| Crystal | Symmetry | Case | Functional | Cell volume per atom [Å³ per atom] | expt. |
|---|---|---|---|---|---|
| CrAu2 | I4/mmm | - | r2SCAN+rVV10 | 17 | - |
| TaRu | P4/mmm | -1% biaxial strain in the (100) plane | r2SCAN meta-GGA | 16 | unstrained TaRu (P4/mmm): volume = 15.96 Å³/atom (diffraction) |
| In2GaPAs2 | Imm2 | - | DFT (PBEsol) | 25 | - |
| Ge3Si6C5 | R3m | under an applied pressure of 2 GPa | r2SCAN+rVV10 | 13 | - |